Formula & Symmetry & Case & Functional & Remark & Result & measured \\
\hline
Ga₂AsCl & Pmn2₁ & shear strain of +3.38% between the [001] and [010] directions & LDA & - & density of electronic states g(E) within roughly 0.2 eV on either side of the Fermi level 0.059 states/eV per atom; elastic strain energy 2.780 meV atom⁻¹; τ 0.995 GPa & - \\
HfMoPt8 & P-1 & -1.2% uniaxial strain along [001] & PBEsol & - & density of electronic states g(E) within roughly 0.2 eV on either side of the Fermi level 1.024 states/eV per atom; elastic strain energy 2.081 meV atom⁻¹; σ (uniaxial, tension positive) -3.660 GPa & - \\
CoSrCO₂ & P4/mmm & - & r2SCAN & - & density of electronic states g(E) within roughly 0.2 eV on either side of the Fermi level 0.470 states/eV per atom; spin polarisation near the Fermi level -30.16 %; largest local spin magnetic moment μ_spin 1.121 Bohr magnetons & - \\
Ti3Bi & P63/mmc & +2% biaxial strain in the (0001) plane & r2SCAN & - & density of electronic states g(E) within roughly 0.2 eV on either side of the Fermi level 1.496 states/eV per atom & - \\
anti-CdI2-type Ta₂C & - & -2% (0001) biaxial strain & MS2 & - & density of electronic states g(E) within roughly 0.2 eV on either side of the Fermi level 0.215 states/eV per atom; elastic strain energy 21.35 meV atom⁻¹; mean in-plane stress σ_∥ (positive = tensile) -12.67 GPa & - \\
Ni3Cu3Sn2 & Pm & - & PBEsol & - & density of electronic states g(E) within roughly 0.2 eV on either side of the Fermi level 0.523 states/eV per atom & - \\
Al₄AgPd & R3̄m & under an applied pressure of 7.5 GPa & SCAN & - & density of electronic states g(E) within roughly 0.2 eV on either side of the Fermi level 0.317 states/eV per atom & - \\
Nb₂Ta₂C₂TeS & Pmm2 & [010] axis strained uniaxially by +3% & RPBE & - & density of electronic states g(E) within roughly 0.2 eV on either side of the Fermi level 0.381 states/eV per atom; σ (uniaxial, tension positive) 8.203 GPa & - \\
VTaTi₂C₄ & C2/m & -4.5% (001) biaxial strain & PW91 & - & density of electronic states g(E) within roughly 0.2 eV on either side of the Fermi level 0.352 states/eV per atom & - \\
CoNiIn2 & P4/mmm & - & r2SCAN & - & density of electronic states g(E) within roughly 0.2 eV on either side of the Fermi level 0.428 states/eV per atom; mean magnitude of the group velocity on the Fermi surface 6.128 10⁵ m/s; spin polarisation near the Fermi level -21.55 %; largest local spin magnetic moment μ_spin 1.275 Bohr magnetons & - \\
Pd₆GeBi & R3̄m & +1.5% (0001) biaxial strain & r2SCAN & - & density of electronic states g(E) within roughly 0.2 eV on either side of the Fermi level 0.533 states/eV per atom; elastic strain energy 4.853 meV atom⁻¹; mean in-plane stress σ_∥ (positive = tensile) 3.247 GPa & - \\
B20 MnSi & P2₁3 & -0.5% (001) biaxial strain & revTPSS & - & density of electronic states g(E) within roughly 0.2 eV on either side of the Fermi level 0.515 states/eV per atom; spin polarisation near the Fermi level -72.60 %; largest local spin magnetic moment μ_spin 1.057 Bohr magnetons & unstrained MnSi (B20, P213): ordered moment 0.4 μB (for Mn, approximate, helical ordered state) \\
MoHfN₂ & P6̄m2 & under an applied pressure of 9 GPa & PBEsol & - & density of electronic states g(E) within roughly 0.2 eV on either side of the Fermi level 0.275 states/eV per atom; mean magnitude of the group velocity on the Fermi surface 2.642 10⁵ m/s & - \\
Hf₄WC₅ & R3̄m & - & PBE & - & density of electronic states g(E) within roughly 0.2 eV on either side of the Fermi level 0.202 states/eV per atom & - \\
SnPb3Ge4 & P-43m & - & PBE+rVV10L & - & density of electronic states g(E) within roughly 0.2 eV on either side of the Fermi level 0.159 states/eV per atom & - \\
TiHf₂CN₂ & Imm2 & +0.75% (001) biaxial strain & LDA & - & density of electronic states g(E) within roughly 0.2 eV on either side of the Fermi level 0.325 states/eV per atom & - \\
PtIrSi₄ & R3̄m & under an applied pressure of 2 GPa & PBEsol & - & density of electronic states g(E) within roughly 0.2 eV on either side of the Fermi level 0.202 states/eV per atom & - \\
fcc Cu & - & - & rev-vdW-DF2 & - & density of electronic states g(E) within roughly 0.2 eV on either side of the Fermi level 0.297 states/eV per atom; mean magnitude of the group velocity on the Fermi surface 11.09 10⁵ m/s; modulus of rigidity (Hill average) 52.16 GPa; aggregate Young's modulus Y (VRH) 140.0 GPa; elastic tensor component C11 183.9 GPa; elastic tensor component C12 129.8 GPa & shear modulus 46 GPa (99.90% pure), Young's modulus 125 GPa (annealed), C11 168.4 GPa (single crystal, 300 K), C12 125 GPa (single crystal, 0 K) \\
B2 FeCo & - & - & r2SCAN+rVV10 & - & density of electronic states g(E) within roughly 0.2 eV on either side of the Fermi level 0.338 states/eV per atom; mean magnitude of the group velocity on the Fermi surface 6.787 10⁵ m/s; spin polarisation near the Fermi level -21.23 %; largest local spin magnetic moment μ_spin 3.041 Bohr magnetons & ordered moment 3 μB (B2, for Fe, ordered alloy, approximate value, polarised neutron diffraction) \\
MnFeCo2 & Cmm2 & - & optB88-vdW & - & density of electronic states g(E) within roughly 0.2 eV on either side of the Fermi level 1.381 states/eV per atom; spin polarisation near the Fermi level -17.84 %; largest local spin magnetic moment μ_spin 2.556 Bohr magnetons & - \\
TaNbRu2 & P4/mmm & - & PBEsol & - & density of electronic states g(E) within roughly 0.2 eV on either side of the Fermi level 0.877 states/eV per atom & - \\
MoAl & P3m1 & - & PBEsol & - & density of electronic states g(E) within roughly 0.2 eV on either side of the Fermi level 0.911 states/eV per atom & - \\
Ga₄Sb₃P & P4̄3m & - & LDA & doubtful & density of electronic states g(E) within roughly 0.2 eV on either side of the Fermi level 0.024 states/eV per atom & - \\
MoWGeSi₃ & Amm2 & [010] axis strained uniaxially by -2.25% & r2SCAN & doubtful & density of electronic states g(E) within roughly 0.2 eV on either side of the Fermi level 0.086 states/eV per atom & - \\